| Formula | Space group | Case | Theory | Remark | Result | measured |
|---|---|---|---|---|---|---|
| Ni6Si4P | P21/m, monoclinic | - | GGA-PBE | - | length of lattice vector a 5.798 Å; lattice parameter b 3.172 Å; c-axis length 14.57 Å; lattice angle β of the conventional cell 93.70 deg | - |
| o-HfO2 | Pca21, orthorhombic | [100] axis strained uniaxially by +1.6% | GGA-PBEsol | - | length of lattice vector a 5.312 Å; lattice parameter b 4.993 Å; c-axis length 5.027 Å; density 10.49 g/cm³; mean nearest-neighbor separation 2.058 Å; shortest bond length from O to its first coordination sphere 2.029 Å | unstrained HfO2 (tetragonal, P42/nmc): density 10010 kg/m³ |
| bcc K | - | at 4 gigapascals | GGA-PBE | - | length of lattice vector a 4.525 Å; density 1.401 g/cm³; mean nearest-neighbor separation 3.919 Å; shortest bond length from K to its first coordination sphere 3.919 Å; longest K–neighbour distance in the first coordination sphere 3.919 Å; volume change -37.16 % | K (bcc, Im-3m) at ambient pressure: a = 5.334 Å (293 K); K (cubic, Im-3m) at ambient pressure: density 862 kg/m³ (298 K) |
| MnDyGe | Pnma, orthorhombic | - | GGA-PBE | - | length of lattice vector a 7.030 Å; lattice parameter b 4.149 Å; c-axis length 7.935 Å | a = 7.037, b = 4.094, c = 8.092 Å (diffraction, on the paper's own axes) |
| NiPt2Fe | P4/mmm, tetragonal | - | GGA-PBE | - | length of lattice vector a 2.717 Å; c-axis length 7.418 Å; density 15.30 g/cm³; mean nearest-neighbor separation 2.669 Å | a = 3.871, c = 3.635 Å (ferronickelplatinum), density 15.39 g/cm³ (ferronickelplatinum, calculated from X-ray cell) |
| 1T-HfS2 | P-3m1 | -3% biaxial strain in the (0001) plane | PBE+D3(BJ) | - | length of lattice vector a 3.497 Å; c-axis length 5.807 Å; density 6.552 g/cm³; mean nearest-neighbor separation 2.519 Å; shortest bond length from S to its first coordination sphere 2.519 Å; longest S–neighbour distance in the first coordination sphere 2.519 Å | unstrained HfS2 (CdI2 type, P-3m1): a = 3.635 Å; unstrained HfS2 (P-3m1): density 6.03 g/cm³ |
| CuPt-ordered AlGaAs2 | - | - | GGA-PBE | - | length of lattice vector a 4.060 Å; c-axis length 19.88 Å; density 4.328 g/cm³; mean nearest-neighbor separation 2.484 Å; shortest bond length from Ga to its first coordination sphere 2.489 Å; longest Ga–neighbour distance in the first coordination sphere 2.492 Å | - |
| Bi-IV | - | - | GGA-PBEsol | - | length of lattice vector a 11.23 Å; lattice parameter b 6.613 Å; c-axis length 6.621 Å; density 11.29 g/cm³; mean nearest-neighbor separation 3.306 Å; minimum nearest-neighbour distance for Bi 3.250 Å | Bi (Cmce): a = 4.53, c = 4.87 Å (film, 1 layer, 295 K, STM, on the paper's own axes); Bi (native bismuth, R-3m): density 9.8 g/cm³ |
| Ga2NCl | P-6m2, hexagonal | - | rev-vdW-DF2 | - | length of lattice vector a 3.255 Å; c-axis length 17.77 Å; density 3.847 g/cm³; mean nearest-neighbor separation 2.218 Å; shortest bond length from Cl to its first coordination sphere 2.556 Å; longest Cl–neighbour distance in the first coordination sphere 2.556 Å | - |
| cubic double perovskite BiNaCs2I6 | - | -0.75% biaxial strain parallel to (111) | r²SCAN | - | length of lattice vector a 12.33 Å; density 4.464 g/cm³; mean nearest-neighbor separation 3.320 Å; shortest bond length from Bi to its first coordination sphere 3.060 Å; longest Bi–neighbour distance in the first coordination sphere 3.060 Å; ε_zz (z normal to the (111) plane) 0.735 % | - |
| SnGeSi2O8 | P1, triclinic | - | r²SCAN | - | length of lattice vector a 5.082 Å; lattice parameter b 6.939 Å; c-axis length 6.979 Å; density 2.925 g/cm³; mean nearest-neighbor separation 1.673 Å; shortest bond length from O to its first coordination sphere 1.611 Å | - |
| RuCuAl12 | Amm2 | at 2.5 GPa | GGA-PBEsol | - | length of lattice vector a 8.736 Å; lattice parameter b 7.461 Å; c-axis length 6.552 Å; density 3.798 g/cm³; mean nearest-neighbor separation 2.539 Å; shortest bond length from Ru to its first coordination sphere 2.485 Å | - |
| Zr2InRbO6 | I-42m, tetragonal | - | GGA-PBE | - | length of lattice vector a 5.747 Å; c-axis length 8.318 Å; density 5.787 g/cm³; mean nearest-neighbor separation 2.200 Å; shortest bond length from Rb to its first coordination sphere 2.847 Å; longest Rb–neighbour distance in the first coordination sphere 3.134 Å | - |
| ScYLa2Be4O10 | P1, triclinic | [001] axis strained uniaxially by -2% | GGA-PBEsol | - | length of lattice vector a 5.146 Å; lattice parameter b 5.194 Å; c-axis length 7.090 Å; density 5.333 g/cm³; mean nearest-neighbor separation 1.753 Å; shortest bond length from O to its first coordination sphere 1.583 Å | - |
| SnGe3Te4 | R-3m | +0.8% biaxial strain in the (10-10) plane | GGA-PBEsol | - | length of lattice vector a 4.229 Å; c-axis length 42.03 Å; density 6.441 g/cm³; mean nearest-neighbor separation 2.986 Å; shortest bond length from Ge to its first coordination sphere 2.965 Å; longest Ge–neighbour distance in the first coordination sphere 2.979 Å | - |
| TiV2 | Fd-3m | +1.5% uniaxial strain along [111] | r²SCAN | - | length of lattice vector a 7.090 Å; density 5.584 g/cm³; mean nearest-neighbor separation 2.637 Å; shortest bond length from Ti to its first coordination sphere 2.917 Å; longest Ti–neighbour distance in the first coordination sphere 3.135 Å; average lateral strain -0.829 % | - |
| Sn3GeO8 | Immm, orthorhombic | - | GGA-PBE | - | length of lattice vector a 6.320 Å; lattice parameter b 6.713 Å; c-axis length 6.731 Å; density 6.474 g/cm³; mean nearest-neighbor separation 1.992 Å | - |
| Ti3ScC4 | Cmmm, orthorhombic | +1.5% biaxial strain parallel to (010) | GGA-PBEsol | - | length of lattice vector a 6.279 Å; lattice parameter b 8.676 Å; c-axis length 3.130 Å; density 4.609 g/cm³; mean nearest-neighbor separation 2.157 Å; shortest bond length from Sc to its first coordination sphere 2.215 Å | - |
| Sn6In3CuAu2 | Cm, monoclinic | - | GGA-PBEsol | - | length of lattice vector a 23.66 Å; lattice parameter b 4.329 Å; c-axis length 5.794 Å; density 8.475 g/cm³; mean nearest-neighbor separation 2.785 Å; lattice angle β of the conventional cell 90.92 deg | - |
| Sr2ScReO6 | Fm-3m | - | GGA-PBEsol | - | length of lattice vector a 7.972 Å; density 6.587 g/cm³; mean nearest-neighbor separation 2.122 Å; shortest bond length from O to its first coordination sphere 1.933 Å; longest O–neighbour distance in the first coordination sphere 2.053 Å | - |
| ZnMgCl4 | C2/m, monoclinic | +2.4% biaxial strain parallel to (100) | PBE+D3(BJ) | - | length of lattice vector a 11.70 Å; lattice parameter b 3.670 Å; c-axis length 6.348 Å; density 2.869 g/cm³; mean nearest-neighbor separation 2.500 Å; shortest bond length from Mg to its first coordination sphere 2.517 Å | - |
| TaLi7O6 | R3, rhombohedral | [0001] axis strained uniaxially by +3% | DFT-LDA | - | length of lattice vector a 5.390 Å; c-axis length 14.83 Å; density 4.347 g/cm³; mean nearest-neighbor separation 1.886 Å; shortest bond length from Li to its first coordination sphere 1.827 Å; longest Li–neighbour distance in the first coordination sphere 2.054 Å | - |
| Mn2K2CsO4 | Fddd, orthorhombic | - | PBE+U | - | length of lattice vector a 6.054 Å; lattice parameter b 11.86 Å; c-axis length 18.40 Å | - |
| CsW2O6 | Fd-3m | - | GGA-PBEsol | - | length of lattice vector a 10.35 Å; density 7.154 g/cm³; mean nearest-neighbor separation 2.079 Å; shortest bond length from O to its first coordination sphere 1.931 Å; longest O–neighbour distance in the first coordination sphere 1.931 Å | a = 10.321 Å (single crystal, 250 K, synchrotron single-crystal X-ray diffraction) |
| 6H-ZnSe | - | [1-100] axis strained uniaxially by -1.5% | GGA-PBEsol | - | length of lattice vector a 3.941 Å; c-axis length 19.58 Å; density 5.403 g/cm³; mean nearest-neighbor separation 2.428 Å; shortest bond length from Se to its first coordination sphere 2.427 Å; longest Se–neighbour distance in the first coordination sphere 2.442 Å | unstrained ZnSe (cubic, F-43m): density 5.26 g/cm³ |
| CaLu2ZrCu4 | R-3m | -1.5% uniaxial strain along [0001] | GGA-PBE | - | length of lattice vector a 4.795 Å; c-axis length 23.53 Å; density 7.820 g/cm³; mean nearest-neighbor separation 2.808 Å; shortest bond length from Zr to its first coordination sphere 2.759 Å; longest Zr–neighbour distance in the first coordination sphere 2.890 Å | - |
| cinnabar-type HgTe | - | - | GGA-PBE | - | length of lattice vector a 4.741 Å; c-axis length 10.40 Å; density 8.072 g/cm³; mean nearest-neighbor separation 2.737 Å | HgTe (F-43m): density 8.079 g/cm³ (single crystal, 290 K) |
| Al3Gd2Mg | P63/mmc, hexagonal | - | PBE+U | - | length of lattice vector a 5.733 Å; c-axis length 9.260 Å | - |
| MnTiSr2O6 | P4/mmm, tetragonal | - | GGA-PBEsol | not the ground state | length of lattice vector a 3.849 Å; c-axis length 7.635 Å; density 5.490 g/cm³; mean nearest-neighbor separation 2.056 Å; shortest bond length from Ti to its first coordination sphere 1.925 Å; longest Ti–neighbour distance in the first coordination sphere 1.955 Å | - |
| GaSrGeH | P3m1, trigonal | - | GGA-PBE | - | length of lattice vector a 4.256 Å; c-axis length 5.014 Å; density 4.877 g/cm³; mean nearest-neighbor separation 2.139 Å | - |
| TaAlO4 | Pbcn, orthorhombic | +1% biaxial strain parallel to (001) | GGA-PBEsol | - | length of lattice vector a 4.519 Å; lattice parameter b 11.41 Å; c-axis length 4.726 Å; density 7.411 g/cm³; mean nearest-neighbor separation 1.893 Å; shortest bond length from Al to its first coordination sphere 1.877 Å | TaAlO4 (Pbcn): a = 4.473, b = 11.308, c = 4.775 Å (diffraction, on the paper's own axes); unstrained TaAlO4 (alumotantite, Pbcn): density 7.47 g/cm³ |
| AlB5N6 | Amm2, orthorhombic | - | PBE+D3(BJ) | - | length of lattice vector a 6.652 Å; lattice parameter b 2.588 Å; c-axis length 13.75 Å; density 2.316 g/cm³; mean nearest-neighbor separation 1.474 Å | - |